Calculated properties

r2SCAN meta-GGA predicts that ScCu on top of GaN(000-1) has a specific interface energy γ_i of -1.08 J/m².
r²SCAN+rVV10 shifted to the HSE06 gap predicts that monoclinic Sn2SrCs2Se4 (C2/m, monoclinic) has a direct-transition absorption coefficient α(589 nm) of 11 per μm.
HSE06 + spin-orbit coupling gives BaCa2Bi2 (P-3m1) an undoped thermopower S at 600 K with relaxation time inversely proportional to the DOS of 49 μV K⁻¹.
evGW0 predicts that tetragonal silver gallium sulfide (on the r2SCAN structure) has a calculated energy band gap of 2.77 eV. As measured, it has a band gap of 2.69 eV (chalcopyrite, 300 K, direct).
r²SCAN with HSE06 band edges gives W vacancy in WO3 (Pbcn) (remark: further charges may be stable) a ZPL energy for hole capture by the +1 charge state of 1.50 eV.
HSE06 hybrid DFT gives Ca at the Hf position in amorphous O66.67Hf33.33 (remark: this method missed its lab check; a learned potential made the glass) a standard deviation of the vertical -1 → -2 trap level above the valence band edge, taken over sites of 0.20 eV.
r²SCAN with HSE06 band edges gives S on N's site in Hf2ON2 (P1) (site 1a at 0.98 0.2 0.92, in the growth that favours it most) a formation energy at the VBM for charge state +1 of 0.14 eV and a formation energy at the VBM for charge state 0 of 3.29 eV.
r2SCAN meta-GGA predicts that Zn on top of CdZnTe2(001) has a specific interface energy γ_i of 0.47 J/m².
r²SCAN with HSE06 band edges gives Sb on Ge's site in ZrGe2O6 (C2/c) (in the growth that favours it most) a formation energy at the VBM for charge state +1 of -1.96 eV, a formation energy at the VBM for charge state 0 of 1.94 eV and a formation energy at the VBM for charge state -1 of 4.86 eV.
r2SCAN meta-GGA gives the 197Au Mössbauer spectrum of Ti2AuAl (P4/mmm) a quadrupolar splitting for Au of -2.91 mm/s, an Au-site V_zz of -27.4 ×10²¹ V/m² and an Au quadrupolar asymmetry parameter η_Q of 0.00.
GW (G0W0 from r²SCAN) gives triclinic silver dimolybdate a calculated direct gap E_g^dir of 3.48 eV, a calculated electronic band gap E_g with SOC included of 3.39 eV and a calculated SOC-corrected minimum direct gap of 3.44 eV. Experiment gives it a smallest direct gap of 2.71 eV (diffuse reflectance) and a band gap of 2.63 eV (diffuse reflectance).
r²SCAN+U predicts that Ba4MnSb3O12 (Im-3m) (at 300 K) (remark: metallic, and in good metals electrons carry most of the heat; the lattice part leaves out scattering by electrons, so may be too high) has a κ_ph of 3.7 W m⁻¹ K⁻¹, a κ_ph with boundary scattering for 100 nm grains of 2.8 W m⁻¹ K⁻¹ and a lattice contribution to the thermal diffusivity of 1.5 mm²/s.
r2SCAN meta-GGA predicts that tetragonal Al8Cr4Tm (I4/mmm, tetragonal) has a Néel temperature T_N with the 4f magnetic moments neglected of 1690 K and a maximum magnon velocity v_max of 130 km s⁻¹.
r²SCAN+rVV10 predicts that tetragonal CrCu2Se4 (I-42m, tetragonal) has an rms displacement of Cu along c at 298 K of 0.143 angstrom, a root-mean-square displacement of copper perpendicular to the c axis at 298 K of 0.109 angstrom, an rms displacement of Cr along c at 298 K of 0.102 angstrom, a root-mean-square displacement of chromium perpendicular to the c axis at 298 K of 0.084 angstrom, an rms displacement of Se along c at 298 K of 0.124 angstrom and a root-mean-square displacement of selenium perpendicular to the c axis at 298 K of 0.111 angstrom.
r²SCAN with HSE06's shift gives amorphous Sb19S76Se5 a calculated Tauc band gap of 2.060 eV and a RI at 1550 nm of 2.356.
r²SCAN with HSE06 band edges gives interstitial Sr in rhombohedral SrBaO2 (R-3m, rhombohedral) (in the growth that favours it most) (remark: further charges may be stable) a formation energy (E_F = E_g/2) of 1.31 eV.
r2SCAN meta-GGA predicts that Zr2Mn3Al (C2/m) has a second-order elastic constant C44 of 77.7 GPa, a second-order elastic constant C55 of 71.8 GPa, a second-order elastic constant C66 of 74.0 GPa, a second-order elastic constant C15 of -1.5 GPa, a second-order elastic constant C25 of 5.8 GPa and a second-order elastic constant C35 of -7.9 GPa.
r²SCAN + spin-orbit coupling predicts that CuNiMnSe3 (P21/m) has an orbital contribution to the Cu magnetic moment with spins oriented along [1 0 0.74] of 0.004 μB, an orbital contribution to the Ni magnetic moment with spins oriented along [1 0 0.74] of 0.067 μB, an orbital contribution to the Mn magnetic moment with spins oriented along [1 0 0.74] of 0.024 μB, a Cu orbital magnetic moment (spin quantization axis along [3 0 −2]) of 0.003 μB, a Ni orbital magnetic moment (spin quantization axis along [3 0 −2]) of 0.059 μB and a Mn orbital magnetic moment (spin quantization axis along [3 0 −2]) of 0.021 μB.
r2SCAN meta-GGA predicts that monoclinic Ag2IrLa8 (C2/m, monoclinic) has an Ir-site V_zz of 39.0 ×10²¹ V/m², an Ir quadrupolar asymmetry parameter η_Q of 0.49, a magnitude of e²qQ/h at the Ir site of 769 MHz and a max. NQR freq. (Ir) of 400 MHz.
r²SCAN with HSE06 band edges gives Mn at the Y position in orthorhombic yttrium orthoaluminate (Pnma, orthorhombic) (in the growth that favours it most) a formation energy at the VBM for charge state +4 of 0.12 eV, a formation energy at the VBM for charge state +3 of -0.81 eV, a formation energy at the VBM for charge state +2 of 0.34 eV and a formation energy at the VBM for charge state 0 of 1.89 eV.
r2SCAN meta-GGA gives Ru at the Al position in amorphous Al50N50 (mean over sites) (remark: the same calculation in HSE06 failed its lab check in oxides; a learned potential made the glass) a charge-state transition level (3+/2+) referenced to the VBM of -0.60 eV, a charge-state transition level (2+/+) referenced to the VBM of 0.00 eV, a charge-state transition level (+/0) referenced to the VBM of 1.00 eV, a charge-state transition level (0/-) referenced to the VBM of 1.80 eV and a charge-state transition level (3+/+) referenced to the VBM of -0.30 eV.
r²SCAN+rVV10 predicts that hexagonal Ta2GaC(0001) on monoclinic Ni3Sn4(100) has a work of separation of 3.59 J/m² and a contact potential difference Φ(Ta2GaC) − Φ(Ni3Sn4) of 0.64 eV.
r2SCAN meta-GGA predicts that cubic IrMg3La3 (Fd-3m, cubic) has an Ir-site V_zz of 3.27 ×10²¹ V/m², an Ir quadrupolar asymmetry parameter η_Q of 0.00, a magnitude of e²qQ/h at the Ir site of 64.5 MHz and a max. NQR freq. (Ir) of 32.2 MHz.
r²SCAN shifted to the HSE06 gap predicts that tetragonal sodium iron arsenide (P4/nmm, tetragonal) has a direct absorption onset at α = 10 μm⁻¹ of 2.08 eV, a direct-transition absorption coefficient α(589 nm) of 11 per μm and a maximum theoretical PV efficiency for a 0.5-micrometer-thick absorber (direct absorption only) of 31.8 %.
r²SCAN with HSE06 band edges gives Y on Ba's site in rock-salt BaO (Fm-3m) (in the growth that favours it most) (remark: further charges may be stable) a formation energy (E_F = E_g/2) of -1.08 eV.
r²SCAN with HSE06 band edges predicts that In at the Zn position in cubic zinc oxide (F-43m, cubic) (in the growth that favours it most) (remark: further charges may be stable) has a formation energy (E_F = E_g/2) of -0.66 eV.
r2SCAN meta-GGA predicts that TaN on BeTe(001) has a specific interface energy γ_i of 0.11 J/m².
r²SCAN with HSE06 band edges gives a Sb antisite on the Sn site in trigonal SnAlSbO6 (P-31c, trigonal) (in the growth that favours it most) (remark: further charges may be stable) a formation energy (E_F = E_g/2) of -0.72 eV.
vdW-DF-cx gives YAB (YAl3(BO3)4) (R32) an isotropic shear modulus of 84.3 GPa, a tensile modulus (isotropic) of 221 GPa and an elastic constant C12 of 202 GPa. In the lab, it shows a C12 of 211.4 GPa (295 K, ultrasonic pulse-echo).
r²SCAN + spin-orbit coupling gives monoclinic Au2Pd8Rh (C2/m, monoclinic) a Rh orbital magnetic moment (spin quantization axis along [3 0 −1]) of 0.107 μB, an Au orbital magnetic moment (spin quantization axis along [3 0 −1]) of 0.045 μB and a μ_orb of Rh (spins ∥ b) of 0.113 μB.
r²SCAN + spin-orbit coupling predicts that tetragonal Ni9MnSc2 (P4/mmm, tetragonal) has an orbital moment μ_L of Mn for spins parallel to the c axis of 0.013 μB and an orbital moment per Mn atom (M ∥ a) of 0.012 μB.
r²SCAN + spin-orbit coupling gives Ta3W2Fe (P4/mmm) an orbital moment μ_L of W for spins parallel to the c axis of 0.009 μB and an orbital moment per W atom (M ∥ a) of 0.005 μB.